Calculations on WMoS4 (P-6m2) with HSEsol yield a computed lowest direct bandgap of 1.969 eV. As measured, WMoS4 (alloy, P63/mmc) has a smallest direct gap of 1.85 eV (photoluminescence).

Calculations on Pb2FeNbO6 (P4/mmm) with r2SCAN yield a D_calc of 8.523 g/cm^3, a mean nearest-neighbor separation of 2.121 Å, a lattice constant a of 3.987 Å, a c of 8.081 Å and a ⟨d⟩ from the Pb site to its 12 NNs of 2.841 Å. Experimentally, PbNb0.5Fe0.5O3 (alloy, rhombohedral perovskite, R3m) has a density of 8.47 g/cm³ (ceramic, 298 K, X-ray density, X-ray diffraction).

Calculations on Au (Fm-3m) with PET-OMAD-S (machine-learned potential) yield a bulk modulus of 161 GPa. When Au (Fm-3m) is measured, the bulk modulus is 166 GPa (298 K).

With rev-vdW-DF2, we obtain for Ti2WMoS8 (P3m1) (+1.2% shear strain between [1-100] and [11-20]) a mean nearest-neighbor separation of 2.417 Å, a shortest S–neighbor distance in the first coordination shell of 2.408 Å and a maximum distance from S to its first-shell neighbors of 2.435 Å.

Calculations on KLaTi2O6 (Amm2) (-2% biaxial strain in the (001) plane) with PBEsol yield a lattice constant a of 7.645 Å, a b lattice parameter of 5.385 Å, a c of 5.576 Å, a D_calc of 5.349 g/cm^3, a mean nearest-neighbor separation of 2.052 Å and a shortest O–neighbor distance in the first coordination shell of 1.867 Å.

Calculations on InAl2N3 (Cmc21) (biaxially strained by -1% in the (001) plane) with PBE yield a volume per atom of 12 Å^3/atom.

With PBEsol, we obtain for Al3GaP4 (Cm) (uniaxially strained by +3.6% along [010], zero transverse strain) a mean nearest-neighbor separation of 2.382 Å, a shortest Al–neighbor distance in the first coordination shell of 2.381 Å and a maximum distance from Al to its first-shell neighbors of 2.404 Å.

Calculations on RuRhNiAl (F-43m) with PBEsol yield an elastic tensor component C44 of 162.4 GPa, a maximum atom-resolved spin moment of 0.238 Bohr magnetons, a direction-averaged Drude plasma frequency of 4.200 eV, a ρ0λ averaged over transport directions of 7.741 10⁻¹⁶ Ω m², a νH of 0.319 and a longitudinal sound velocity vl (polycrystalline) of 6.033 km/s.

Calculations on Ti3In (P63/mmc) (keeping the Ti3Al lattice) with PBEsol yield a computed VBM–CBM gap of 0.0 eV.

Calculations on WRu (P4/mmm) with WC yield a volume per atom of 15 Å^3/atom.

Calculations on AgIn (R-3m) with PBEsol yield an electronic DOS in a window of about ±0.2 eV centered on the Fermi energy of 0.377 states/eV per atom.

Calculations on W7Nb (P-4m2) (-0.8% [100] uniaxial strain) with PBEsol yield a volume per atom of 16 Å^3/atom.